PtCuAl (I4mm), at 3 GPa by PET-OMat-S (machine-learned potential) -> volume 14 Å³/atom
cubic NbC (columbium carbide) (F4̄3m, cubic), +1.5% uniaxial strain parallel to [111] by GGA-PBE -> volume 14 Å³/atom [measured: unstrained NbC (Fm-3m): volume = 11.16 Å³/atom (diffraction)]
Cd3Al2Sn3C2 (P-6m2), at 3 GPa by GGA-PBEsol -> volume 20 Å³/atom
Ta8C3N5 (Pmmm), Pmmm order with 58% unlike pairs by MACE-MPA-0 (machine-learned potential) -> volume 11 Å³/atom
monoclinic Ta₂SbVO₁₀ (Pm, monoclinic), at p = 10 GPa by DFT-LDA -> volume 11 Å³/atom
Ba2SrWO6 (R-3), +0.5% uniaxial strain along [0001] by MACE-MPA-0 (machine-learned potential) -> volume 17 Å³/atom
W3GeSi5 (Fmm2) by PET-MAD-S 1.6 (machine-learned potential) -> volume 14 Å³/atom
Rh (Fm-3m), at 12 GPa by GGA-PBEsol -> volume 13 Å³/atom [measured: Rh (Fm-3m) at ambient pressure: volume = 13.75 Å³/atom (diffraction)]